[r²SCAN] β-gallium sesquioxide, germanium diffusing interstitially, q=+2: migration energy along [0 1 0] = 0.80 eV, (1 0 0) in-plane migration barrier (upper bound) = 1.85 eV, upper-bound estimate of the three-dimensional migration energy barrier = 1.95 eV
[r2SCAN with HSE06 band edges] BaN8OSi6 [#44], F_{O} defect, in the growth environment that most promotes this defect (remark: further charges may be stable): formation energy with the Fermi level at midgap = 2.27 eV
[r²SCAN] YBCO6.5 (Ba4Y2Cu6O13) [#47]: V/N = 13.9 Å³ per atom [experiment: volume 13.92 Å³/atom (diffraction)]
[r²SCAN] lanthanum cobaltate (LaCoO3) [#62], (121) facet, outermost layer 4 O, subsurface O: surface energy = 1.48 J m-2
[r²SCAN] Ni3PtSi4(100) [#11], outermost layer a half layer of Si, subsurface 2 Si: E_vac − EF = 4.89 eV
[r²SCAN] potassium amidosulfate (KNH2SO3) [#57], (100) facet, outermost layer O, subsurface S: surface energy = 0.37 J m-2
[r2SCAN with HSE06 band edges] N2Sr2Zn [#139], C_{N} defect (remark: further charges may be stable): acceptor ionization energy (0/1-) = 1.11 eV, E_CBM - E(0/1-) = 0.57 eV
[r²SCAN] Mn5Si2(100) [#92], outermost layer Mn, subsurface Si: direction-averaged surface stress (tensile positive) = 0.6 N/m
[r²SCAN] GaNi2O4(100) [#227], outermost layer a half layer of Ga, subsurface Ni2O4: E_vac − EF = 5.66 eV
[r2SCAN with HSE06 band edges] Cu2CdGeSe2S2 [Fmm2], interstitial H, in the growth that favours it most: formation energy at the VBM for charge state +1 = 0.86 eV, formation energy at the VBM for charge state -1 = 2.93 eV
[r2SCAN+rVV10] tungsten sulfide selenide (WSeS) [#187], (0001) facet, outermost layer Se, subsurface W and, on the other side, outermost layer S, subsurface W: mean surface energy γ = 0.20 J m-2, cleavage energy per unit area = 24.8 meV/Å², average isotropic surface stress (positive = tensile) = 0.0 N/m
[HSE] Y3Al5O12 [Ia-3d], Ta migration by the interstitial mechanism, garnet, charge +5 (remark: In r2SCAN a form with the displaced host atom further from the guest, or the host further rearranged, lies up to 0.5 eV below the lowest compact form): ΔEm for 3D migration = 2.08 eV
[HSE] trirutile zinc tantalate(100), outermost layer 3 O, subsurface ZnTa2, from the bulk band edges: electron affinity = 4.22 eV
[HSE] CdSSeZn(10-10) [#156], outermost layer CdSe, subsurface ZnS, from the bulk band edges: ionisation energy = 6.31 eV
[HSE] Ba2O6PtZr [#225], Pt_{Zr} defect: E(2-/3-) - E_VBM = 2.87 eV, E_CBM - E(2-/3-) = 0.44 eV, E(3-/4-) - E_VBM = 3.07 eV, E_CBM - E(3-/4-) = 0.25 eV
[r2SCAN with HSE06 band edges] SrMgF4 [Cmc21], La on Sr's site (remark: further charges may be stable): unpaired electron count at charge +1 = 0.00, unpaired electron count at charge 0 = 1
[r2SCAN+U] Sr3V0.25Ti1.75O7 [#139], random alloy: V/N = 12.9 Å³ per atom
[DD-RSH-CAM] Y6SeO12 [R-3], C on O's site, site 18f at 0.03 0.23 0.4: E(4+/2+) - E_VBM = 2.80 eV, E_CBM - E(4+/2+) = 2.62 eV, E(2+/0) - E_VBM = 3.18 eV, E_CBM - E(2+/0) = 2.25 eV
[r2SCAN with HSE06 band edges] double perovskite NdO6Sr2Ta, Li_{Sr} defect, in the growth environment that most promotes this defect: formation energy with the Fermi level at midgap = 0.51 eV
[r2SCAN with HSE06 band edges] antiferroelectric lead(II) zirconate, Pb_{i} defect: unpaired electron count at charge +4 = 0.00, unpaired electron count at charge +2 = 0.00, unpaired electron count at charge 0 = 0.00, unpaired electron count at charge -1 = 1, unpaired electron count at charge -2 = 0.00, unpaired electron count at charge -4 = 0.00
[r2SCAN with HSE06 band edges] As4CdGa4S [#160], Si_{Ga} defect, 3a (0, 0, 0.4): E(1+/0) - E_VBM = 1.23 eV, donor ionization energy (1+/0) = 0.01 eV
[r2SCAN+U] F9Fe2Sc(01-11) [#164], outermost layer a half layer of F, subsurface Fe2ScF6: sphere-integrated magnetic moment of the topmost iron atoms = 3.91 μB
[r2SCAN+rVV10 with HSE06 band edges] monoclinic GeP [C2/m], Ge vacancy, site 4i at 0.25 0 0.71 (remark: further charges may be stable): zero-phonon line for hole capture in charge state -2 = 0.72 eV, relaxation energy for hole capture in charge state -2 = 0.22 eV, mean energy of the phonons coupled to hole capture by a centre of charge -2 = 19 meV, Huang–Rhys factor (lower bound) for hole capture in the -2 charge state = 11.3, classical barrier height Eb for nonradiative h⁺ capture at q = -2 = 0.29 eV, Eem (radiative h⁺ capture, initial charge -2) = 0.50 eV
[HSE] HfNa2O7Si2 [#2], Al_{Hf} defect (remark: further charges may be stable): acceptor ionization energy (0/1-) = 1.06 eV, E_CBM - E(0/1-) = 5.42 eV
[PBE0] indium gallium zinc oxide (InGaZnO4) [#10], Mg_{Zn}-F_{i} pair, compositionally ordered alloy (remark: Mg_Zn–F_i(+1) can rearrange into a lower defect; Mg_Zn–F_i can rearrange into a lower defect; the host may rearrange around Mg_Zn–F_i(+1)): E(2+/1+) - E_VBM = 0.41 eV, E(1+/0) - E_VBM = 0.79 eV
[r2SCAN with HSE06 band edges] matlockite-type SrClF [P4/nmm], interstitial Sr (remark: further charges may be stable): unpaired electron count at charge +2 = 0.00, unpaired electron count at charge +1 = 1, unpaired electron count at charge 0 = 2
[r²SCAN] Ru3Sc2Ta(010) [#65], outermost layer Sc, subsurface Ru: direction-averaged surface stress (tensile positive) = 0.8 N/m
[r²SCAN] CuLaO2(10-10) [#194], outermost layer CuO2, subsurface 2 La, from the bulk band edges: electron affinity = 2.13 eV
[HSE] CuKS4Tb2(001) [#63], outermost layer S, subsurface Tb, from the bulk band edges (remark: 4f levels left out): electron affinity = 3.82 eV
[r²SCAN] Zn2SnGeN4 [I-4], (110) surface, ending in ZnGeN2 over N, from the bulk band edges: electron affinity = 5.02 eV
[r²SCAN] Ca6GaN5(0001) [#193], outermost layer a half layer of Ca, subsurface 2 N and, on the other side, outermost layer a half layer of Ca, subsurface GaN3 (remark: The ionisation energy lies outside the usual range, so it may be wrong): mean surface energy γ = 1.32 J m-2, average isotropic surface stress (positive = tensile) = 0.8 N/m
[r²SCAN] C15 Al2Ca(111) [#227], outermost layer Ca, subsurface Al: E_vac − EF = 2.85 eV